Calculated properties

Formula	Symmetry	System	Method	Remark	Result	lab value
Rb2Na2HfTe4	C222, No. 21	-	HISS	doubtful	mean electron mass 1.19 electron masses	-
RbLiCu2Br4	I222, No. 23	-	HSEsol	-	calculated smallest direct gap 4.383 eV; hole mass (harmonic mean over directions) 1.054 m_e; shear modulus (Hill average) 5.07 GPa; Young's modulus (Hill average) 13.22 GPa; Poisson's ratio (Hill average) 0.304; longitudinal speed of sound in a polycrystal 2.150 km/s	-
ZrTe4	P4/mcc, No. 124	-	r²SCAN	-	elastic constant C33 66.24 GPa; elastic constant C44 15.20 GPa; Poisson's ratio (Hill average) 0.175; longitudinal speed of sound in a polycrystal 3.090 km/s; transverse speed of sound in a polycrystal 1.940 km/s; elastic Debye temperature 199.1 K	-
ScInS2	R-3m, No. 166	-1.5% biaxial strain in the (0001) plane, other dimensions held	GGA-PBEsol	-	energy relative to the unstrained cell 4.296 meV/atom; mean in-plane stress, positive in tension -2.025 GPa	-
HfAuZn2	F-43m, No. 216	-	LDA	without LO-TO splitting	top optical phonon 166 cm⁻¹	-
NaTlI2	R3m, No. 160	-	DD-r²SCANH	-	calculated smallest direct gap 4.278 eV	-
SrReF6	R-3, No. 148	-	optB88-vdW	-	net moment 0.38 μB per atom	-
C38-type manganese aluminum germanide	-	at 5 GPa	r²SCAN	without LO-TO splitting	top optical phonon 365 cm⁻¹	-
BaB2ZrO6	R-3, No. 148	-	PET-MAD-S 1.6 (machine-learned potential)	-	volume 13.1 Å³ per atom	BaB2ZrO6 (R3c): volume 13.07 Å³/atom (diffraction)
CoCu2	P-3m1	-	LDA	-	net moment 0.45 μB per atom	-
RuRh2Pd	P4/mmm, No. 123	-	GGA-PBEsol	-	volume 13.7 Å³ per atom	-
VGeP	I4mm, No. 107	-	HSEsol	-	lowest optical phonon at the zone centre (negative if imaginary) 199.8 cm⁻¹	-
CsClF6	R-3m, No. 166	+2% uniaxial strain along [11-20], other dimensions held	SCAN+rVV10	-	calculated smallest direct gap 3.604 eV	-
Mg2CuPt3Zn6	Imm2	-	r²SCAN	-	density of states within about 0.4 eV of the Fermi level 0.310 states/eV per atom; highest zone-centre vibration of the computed cell 301.3 cm⁻¹; energy of mixing from MgPt2Zn3 and MgCu2Zn3 in the P6/mmm structure -19.00 meV/atom	-
calcium wolframate	P2/c, No. 13	+0.8% biaxial strain in the (100) plane	r²SCAN	-	static permittivity 13.8	unstrained CaWO4 (I41/a): static permittivity 10.7 (powder, microwave permittivity measurement)
GaPS2Se2	C2	-	r²SCAN	-	static permittivity 8.5	-
CuBiHfS4	Imma, No. 74	-	GGA-PBEsol	without LO-TO splitting	top optical phonon 347 cm⁻¹	-
NiWO4	P2/c	+3% biaxial strain in the (100) plane	SevenNet-l3i5 (machine-learned potential)	not the ground state; without LO-TO splitting	top optical phonon 838 cm⁻¹	unstrained NiWO4 (monoclinic wolframite, P2/c): highest zone-centre phonon 892 cm⁻¹ (single crystal, 300 K, polarized Raman scattering)
Cu2IrZn	P4/mmm	-	GGA-PBEsol	-	lowest optical phonon at the zone centre (negative if imaginary) 139.8 cm⁻¹	-
high-pressure clinoenstatite (magnesium metasilicate)	-	-	HSE	-	calculated band gap 6.66 eV	MgSiO3 (enstatite, Pbca): band gap 8.8 eV (300 K, normal-incidence specular reflectance)
copper(I) tetrathiophosphate	Pmn2_1, No. 31	-1.5% biaxial strain in the (010) plane, other dimensions held	GGA-PBEsol	-	energy relative to the unstrained cell 5.397 meV/atom; mean in-plane stress, positive in tension -3.562 GPa	-
BaPb3Se4	Cmmm	-	LDA	without LO-TO splitting	top optical phonon 156 cm⁻¹	-
BaSr5Si2O10	Fmm2	-2.4% biaxial strain in the (001) plane	GW (G₀W₀@r²SCAN)	-	calculated smallest direct gap 5.703 eV	-
Be5STe4	R3m, No. 160	-	HSE	-	lattice constant a 3.886 Å; lattice constant c 47.44 Å; density 4.718 g/cm³; mean distance to the nearest neighbour 2.330 Å; shortest distance from Te to its first shell of neighbours 2.398 Å; longest distance from Te to its first shell of neighbours 2.438 Å	-